Simulation summary

Q: What does HSE06+D3 give for rhombohedral silver magnesium telluride Ag2MgTe2 (R-3m, rhombohedral)?
A: The net magnetic moment μ is 0.00 Bohr magnetons per atom.

Q: What does DFT (r2SCAN) give for trigonal tungsten rhenium boride W2Re6B (P-3m1, trigonal)?
A: The mass density is 19.58 g/cc, the formation energy ΔE_cp relative to the most competing phases is 210 meV atom⁻¹, the cohesive energy of the solid is 7.30 eV/atom and the DOS at E_F is 0.81 per eV per atom.

Measurements on AgNO3 (Pbca) find a formation enthalpy of -124 kJ/mol (298 K).
Q: What does HSE06+D3 give for rhombohedral lunar caustic (R3c, rhombohedral)?
A: The E_f is -0.24 eV/atom.

Q: What does DD-r2SCANH give for monoclinic KPS2 (Cc, monoclinic)?
A: The E_g^dir − E_g (DD-r2SCANH) is 0.05 eV.

Measurements on GaAs (F-43m) find a volume of 22.59 Å³/atom (diffraction).
Q: What does DFT (r2SCAN) give for WZ gallium monoarsenide?
A: The cell volume per atom is 22.8 A^3/atom.

Task: estimate the DFT (r2SCAN) result for monoclinic lutetium uranium oxide Lu2UO6 (C2/c, monoclinic).
Answer: shear modulus 71 GPa and E 183 GPa

Q: What does r2SCAN+DMFT at 600 K with a fixed double counting give for monoclinic La2Fe2Si2N (C2/m, monoclinic)?
A: The resistivity change with the assumed scattering rate scaled by 0.1 is 72 %.

Task: estimate the BSE on r2SCAN result for hexagonal Li4Ca(O2)3 (P-6c2, hexagonal).
Answer: oxygen K-edge XANES linear dichroic signal 16.15 Mb and Bethe-Salpeter exciton binding energy E_b of the first O 1s absorption peak 4.6 eV

Task: estimate the DFT (r2SCAN) result for NaScTi2O6 (R3).
Answer: mass density 3.88 g/cc and cohesive energy of the solid 6.44 eV/atom

Q: What does AMSET without the carriers' screening of phonons (r2SCAN's bands fitted to HSE06's, with spin-orbit coupling) give for tetragonal CuAu3Ga2Al2Te8 (P-4, tetragonal) (temperature: 600, bands: hse06, carriers: holes, doping: 19)?
A: The p-type carrier mobility at 600 K computed with AMSET is 61 cm² V⁻¹ s⁻¹, the AMSET hole mobility along the second-best axis at 600 K is 57 cm² V⁻¹ s⁻¹, the relative contribution of polar optical phonons to hole scattering in the pure crystal at 600 K is 96 %, the hole POP scattering rate at 600 K (undoped crystal) is 57.1 per ps, the AMSET-calculated mobility at 600 K for a hole concentration of 10¹⁹ cm⁻³ is 49 cm² V⁻¹ s⁻¹ and the AMSET electrical conductivity at 600 K for a hole concentration of 10¹⁹ cm⁻³ is 79 S/cm.

Task: estimate the r2SCAN+U result for a (10-12)-oriented surface of hexagonal lithium silver cobalt oxide LiAgCo2O4 (P6_3/mmc, hexagonal) (no spin).
Answer: surface formation energy 1.67 J m-2

Task: estimate the DFT (r2SCAN) result for orthorhombic gold tin antimonide Au2SnSb (Pmmn, orthorhombic).
Answer: mass density 11.26 g/cc, formation energy ΔE_cp relative to the most competing phases 30 meV atom⁻¹, cohesive energy of the solid 3.22 eV/atom and DOS at E_F 0.40 per eV per atom

Task: estimate the DFT (r2SCAN) result for cubic protactinium iron antimonide PaFeSb (F-43m, cubic).
Answer: E_f -0.32 eV/atom

Task: estimate the DD-RSH-CAM with spin-orbit coupling result for cubic barium thorium oxide Ba6ThO8 (Fm-3m, cubic).
Answer: offset of the lowest direct gap above the band gap calculated with DD-RSH-CAM 0.00 eV

Task: estimate the DFT (r2SCAN) result for a (10-14)-oriented surface of rhombohedral Hf2Zr2Os2PdPtSb4 (R3m, rhombohedral) (remark: may be polar).
Answer: surface formation energy 1.68 J m-2

Task: estimate the r2SCAN+rVV10 result for orthorhombic Ti3Ru3AsP2 (Pnma, orthorhombic).
Answer: compression modulus 225 GPa